DFT results

Cs2Pd2PtSe4 in Fmmm, orthorhombic, -1.5% biaxial strain in the (010) plane
functional: r²SCAN
low-frequency dielectric constant: 9.3

SrCaS2 in R-3m
functional: PBEsol
elastic tensor component C13: 37.46 GPa
elastic tensor component C33: 97.44 GPa
elastic tensor component C44: 46.14 GPa
Poisson's ratio (Voigt–Reuss–Hill average): 0.230
speed of sound (longitudinal, polycrystalline): 5.735 km/s
aggregate shear-wave velocity V_S: 3.396 km/s

Al3AsIn3P5 in P3m1, trigonal
functional: PET-OMAD-S (machine-learned potential)
volume per atom: 23.2 Å3/atom

CuHf3 in P4/mmm, tetragonal
functional: LDA
volume per atom: 18.2 Å3/atom

AlB2N3 in Imm2, orthorhombic, -1% uniaxial strain along [010]
functional: optPBE-vdW
calculated lowest direct bandgap: 3.583 eV

O9YZr4 in P1, triclinic, at 7.5 GPa
functional: vdW-DF-C09
N(E) within ~0.4 eV of E_F: 0.286 states/eV per atom

Sb4Se3 in R-3m, rhombohedral
functional: rVV10
remark: without LO-TO splitting
top zone-centre optical mode: 181 cm^-1

ZrS2 (zirconium disulfide) in R-3m, rhombohedral, +1% biaxial strain in the (0001) plane, other dimensions held
functional: GW (G₀W₀@r²SCAN)
calculated band gap: 1.99 eV
expt.: unstrained ZrS2 (1T octahedral layered, P-3m1): band gap 1.68 eV

Br2O2ScV in Pmm2, orthorhombic
functional: r²SCAN+D3(BJ)
total magnetic moment per atom: 0.33 Bohr magnetons per atom

Au2GeHgTe4 in I-42m, tetragonal, +0.5% uniaxial strain along [100]
functional: r²SCAN
volume per atom: 31.7 Å3/atom

Mo2S5SeSn in Cm, monoclinic
functional: r²SCAN+rVV10
remark: without LO-TO splitting
top zone-centre optical mode: 453 cm^-1

ordered Cd0.75Zn0.25Te in Amm2, orthorhombic, -1.5% uniaxial strain along [100]
functional: bond-order (force field)
volume per atom: 32.1 Å3/atom

NbZn in P2_1/m, monoclinic
functional: AM05
calculated band gap: 0.00 eV

Nb3Se in Pm-3n
functional: HSE03
N(E) within ~0.2 eV of E_F: 0.517 states/eV per atom

8H-zinc sulfide in P6_3mc, hexagonal, +1.6% biaxial strain in the (11-20) plane
functional: MACE-MPA-0 (machine-learned potential)
strain energy E_s: 4.002 meV/atom
direction-averaged in-plane stress σ_ip (positive for tension): 1.978 GPa

As2In7P2Sb3 in R3m, rhombohedral, -1.2% uniaxial strain along [0001]
functional: HSE06
volume per atom: 30.2 Å3/atom

AuIn2Pd in Fm-3m, cubic, on the lattice of PdNiIn2
functional: SCAN
N(E) within ~0.2 eV of E_F: 0.223 states/eV per atom
avg. Fermi velocity v_F: 12.45 10⁵ m/s

Nb2PdSi2 in Immm, orthorhombic
functional: HSE06
N(E) within ~0.2 eV of E_F: 0.229 states/eV per atom

Na2OPbTe in P4/mmm, tetragonal
functional: r²SCAN
calculated band gap: 0.31 eV

AgF3 (silver trifluoride) in R-3c, rhombohedral
functional: vdW-DF3-opt1
remark: doubtful: it relaxed to a cell whose proportions differ from the given one's by over 8%
volume per atom: 14.8 Å3/atom

fluorite-type PtAl2 in Fm-3m, -2.4% uniaxial strain along [001]
functional: PET-OMAD-S (machine-learned potential)
min. optical phonon freq. at Γ (imag. as negative): 240.8 cm^-1

BGaP2 in P3m1, trigonal, +1% uniaxial strain along [1-100]
functional: r²SCAN
remark: without LO-TO splitting
top zone-centre optical mode: 713 cm^-1

Al2Ba2CuZn in P-6m2, hexagonal
functional: PBEsol
remark: doubtful
ħω_p,c: 2.702 eV
ρ_0 × λ (∥ c): 19.88 10⁻¹⁶ Ω m²

GeK6PbSe6 in Cm, monoclinic
functional: HSE06
remark: doubtful: it includes the strain energy of another functional's geometry
enthalpy of mixing ΔH_mix from the C2/m end members K3GeSe3 and K3PbSe3: -2.413 meV/atom